Calculations on Mg3Sb2 [P-3m1, No. 164] (-1.5% biaxial strain in the (0001) plane) with PBEsol (remark: doubtful: the gap is so narrow that the bands may be inverted) yield a me* of 0.28 m_0.
Calculations on wurtzite AlSb [P63mc] with PBEsol yield a me* of 0.15 m_0. In the lab, AlSb (F-43m) shows an electron mass of 0.3 m_e (approximate).
With PBE+D3(BJ), we obtain for GaAl3Sb4 [P-4m2, No. 115] a me* of 0.14 m_0.
Calculations on rock-salt MgS [Fm-3m, No. 225] (+2% biaxial strain in the (001) plane, other dimensions held) with RPBE yield a me* of 0.36 m_0.
With PBE, we obtain for rock-salt NaH a me* of 0.48 m_0.
Calculations on CaF2 [Fm-3m, No. 225] (at 8 GPa) with r²SCAN yield a me* of 0.57 m_0.
With LDA, we obtain for CsAu [Pm-3m] (+2.4% biaxial strain in the (110) plane) (remark: doubtful) a me* of 0.22 m_0.
Calculations on InBN2 [P-4m2] with PBEsol yield a me* of 0.16 m_0.
With PBEsol, we obtain for CaMg2Sb2 [P-3m1, No. 164] (at 1 GPa) a me* of 0.29 m_0.
Calculations on 2H-LiNbS2 with PBEsol yield a me* of 0.52 m_0.
Calculations on AlB2N2P [I-4m2, No. 119] (-3.6% uniaxial strain along [100], other dimensions held) with r²SCAN yield a me* of 0.33 m_0.
With rev-vdW-DF2, we obtain for NaTaN2 [R-3m, No. 166] (-2.4% biaxial strain in the (11-20) plane) a me* of 0.59 m_0.
With PW91, we obtain for wurtzite CdS [P6_3mc, No. 186] a me* of 0.13 m_0. Experiment gives it an electron mass of 0.21 m_e (average weighted mass).
With PBEsol, we obtain for T2-MgAl2C2 [P-3m1] (-1.6% biaxial strain in the (11-20) plane) a me* of 0.36 m_0.
With PBEsol, we obtain for In2GaN3 [P-3m1, No. 164] (on the lattice of Sc2GaN3) a me* of 0.25 m_0.
Calculations on sphalerite-type CdTe (+1% biaxial strain in the (001) plane) with LDA yield a me* of 0.05 m_0. As measured, unstrained CdTe (F-43m) has an electron mass of 0.11 m_e (298 K).
With PBE+D2, we obtain for 3C-SiC [F-43m, No. 216] a me* of 0.29 m_0. Experiment gives it an electron mass of 0.31 m_e (zincblende).
Calculations on GaAl2BN4 [I-42m, No. 121] (-0.8% biaxial strain in the (100) plane) with PBEsol yield a me* of 0.38 m_0.
With LDA+U, we obtain for GeSiO4 [I-4, No. 82] a me* of 1.14 m_0.
Calculations on BAlP2 [P-4m2, No. 115] with GLLB-SC yield a me* of 0.45 m_0.
Calculations on ZnAlInSe4 [I-4, No. 82] with PBEsol yield a me* of 0.14 m_0.
Calculations on Cs4H3F [Pm-3m] with WC yield a me* of 0.43 m_0.
Calculations on α-Ga2O3 with PBEsol yield a me* of 0.23 m_0. In the lab, Ga2O3 (alpha (corundum, rhombohedral), R-3c) shows an electron mass of 0.316 m_e (film, along c, infrared ellipsometry).
Calculations on rock-salt NaBr [Fm-3m, No. 225] (at 4 GPa) with PBEsol yield a me* of 0.29 m_0.
With LDA, we obtain for B2SbP [P-4m2, No. 115] a me* of 0.31 m_0.
Calculations on Cs2AgBiCl6 double perovskite [Fm-3m, No. 225] (at 1 GPa) with PBEsol yield a me* of 0.37 m_0.
Calculations on ScAlN2 [R3m] (-0.5% uniaxial strain along [1-100]) with PBE (remark: doubtful) yield a me* of 1.86 m_0.
Calculations on hexagonal La2O3 (-3.6% uniaxial strain along [0001], other dimensions held) with LAK yield a me* of 1.22 m_0.
Calculations on ZrPtGe [F-43m, No. 216] with SCAN yield a me* of 1.09 m_0.
With revPBE, we obtain for rock-salt BaTe [Fm-3m, No. 225] (-2% biaxial strain in the (001) plane) (remark: doubtful) a me* of 0.26 m_0.
With r²SCAN, we obtain for antifluorite K2Te (-1% uniaxial strain along [001]) a me* of 0.32 m_0.
With PBEsol, we obtain for rock-salt CaSe [Fm-3m, No. 225] (+2.25% uniaxial strain along [001], other dimensions held) (remark: doubtful) a me* of 0.38 m_0.